C2H6N3O4PS (Cc): calculated and measured properties

Volume
- calculated, r²SCAN+rVV10: 10.42 Å³/atom
- lab: 10.65 Å³/atom (120 K, diffraction)